B1WC gives BaCaAl4Se4Te4 (C222) a calculated energy gap of 2.97 eV.

HSE06 gives the (10$\bar{1}$0) surface plane of Al$_{3}$As$_{2}$Sb (P6$_{3}$mc, No. 186) (3.6 Å thick film) a calculated energy gap of 2.49 eV.

HSE12 gives CaMg5La2 (I4/mmm) a calculated energy gap of 0.00 eV.

HSE06 predicts that a (100) film of TaNb2W2Mo (about 10 Å thick (on the ordered crystal's own axes), with Co for the outermost Mo) has a calculated energy gap of 0.00 eV.

v2-sregTM predicts that the (0 0 1) surface plane of SnInZr (Cmcm, No. 63) (8.3 Å thick film) has a calculated energy gap of 0.00 eV.

HSE06 gives the (11$\bar{2}$0) surface plane of Mg$_{3}$Ca$_{4}$ (R$\bar{3}$, No. 148) (14.9 Å thick film) a calculated energy gap of 0.00 eV.

HSE06 gives the (1 1 0) surface plane of Bi$_{2}$MgSr$_{2}$ (Cmc2$_{1}$, No. 36) (9.4 Å thick film) a calculated energy gap of 0.88 eV.

HSE06 predicts that Zn$_{5}$Rh$_{6}$B (Immm, No. 71) has a calculated energy gap of 0.00 eV.

PBEsol gives GeSb2Se2Te2 (R-3m) a calculated energy gap of 0.00 eV.

HISS gives the (0 1 0) surface plane of ordered Sc$_{0.25}$In$_{0.25}$Al$_{0.5}$N (C2/m, No. 12) (6.1 Å thick film) a calculated energy gap of 2.02 eV.

HISS gives the (11$\bar{2}$0) surface plane of ordered ScP$_{0.5}$As$_{0.5}$ (R$\bar{3}$m, No. 166) (9.4 Å thick film) a calculated energy gap of 0.00 eV.

HSE06 predicts that a (110) thin film of Ir$_{8}$Mg (thickness ≈ 12 Å, indexed as {100} in the underlying cubic cell, Co substituted for the outermost Ir) has a calculated energy gap of 0.00 eV.

r2SCAN+D3(BJ)-ATM predicts that the (100) surface of K2AgVSe4 (Fddd) (7.3 Å film) has a calculated energy gap of 0.00 eV.

PBEsol gives the (1 1 0) surface plane of AlAgCoTi (P4mm, No. 99) (8.0 Å thick film) a calculated energy gap of 0.00 eV.

PBEsol predicts that Zn$_{2}$PdNb (P4/mmm, No. 123) has a calculated energy gap of 0.00 eV.

Measurements on bulk LiO (P63/mmc) find an optical gap of 3.0 eV (powder, 295 K, UV/Vis diffuse reflectance). HSE06 predicts that the (001) surface of LiO (Pnma) (15.4 Å film) has a calculated energy gap of 3.99 eV.

PBEsol gives InCu$_{2}$Pd$_{3}$ (Cmmm, No. 65) a calculated energy gap of 0.00 eV.

TM predicts that the (11$\bar{2}$0) surface plane of HgNa$_{2}$K$_{2}$As$_{2}$ (R$\bar{3}$m, No. 166) (10.6 Å thick film) has a calculated energy gap of 0.62 eV.

BEEF-vdW gives the (10$\bar{1}$1) surface plane of AgPd$_{4}$ (R$\bar{3}$m, No. 166) (7.1 Å thick film) a calculated energy gap of 0.00 eV.

r2SCAN+SOC predicts that the (1 0 0) surface plane of AuV$_{5}$ (Cmmm, No. 65) (8.7 Å thick film) has a calculated energy gap of 0.00 eV.

HSE06 predicts that ScAlTa2O8 (P1) has a calculated energy gap of 4.66 eV.

HSE06 gives RbICl (P$\bar{1}$, No. 2) a calculated energy gap of 3.00 eV.

r²SCAN gives ordered Al$_{0.5}$In$_{1.5}$O$_{3}$ (Cm, No. 8) a calculated energy gap of 1.75 eV.

HSE06 predicts that the (0 1 0) surface plane of Ni$_{3}$PtCo$_{2}$ (Amm2, No. 38) (5.1 Å thick film) has a calculated energy gap of 0.00 eV.

HSE06 predicts that the (1 1 0) surface plane of CuPdHf (I4mm, No. 107) (14.3 Å thick film) has a calculated energy gap of 0.00 eV.

HSE06 predicts that a (11$\bar{2}$0) thin film of CuScO$_{2}$ (ca. 10 Å thick) has a calculated energy gap of 3.50 eV.

rVV10 gives a sheet of Hf2VS6 (R-3) (1 layer) a calculated energy gap of 0.00 eV.

N12 gives In$_{2}$CuAgTeS$_{3}$ (Cm, No. 8) (remark: doubtful: the gap is so narrow that the bands may be crossed or inverted) a calculated energy gap of 0.12 eV.

WC predicts that a (001) film of Nb2Co7 (about 12 Å thick, with Ru for the outermost Co) has a calculated energy gap of 0.00 eV.

r2SCAN+D3(BJ)-ATM predicts that the (10$\bar{1}$0) surface plane of Pt$_{3}$HfMg$_{2}$ (P$\bar{3}$m1, No. 164) (7.9 Å thick film) has a calculated energy gap of 0.00 eV.

HSE12 gives a sheet of InNbO3 (R-3) (2 layers) a calculated energy gap of 1.52 eV.

PBEsol predicts that a (001) thin film of Cu$_{4}$NiPt$_{4}$ (film thickness ~7 Å, plane indexed on the ordered lattice, Au replacing the outermost Cu atoms) has a calculated energy gap of 0.00 eV.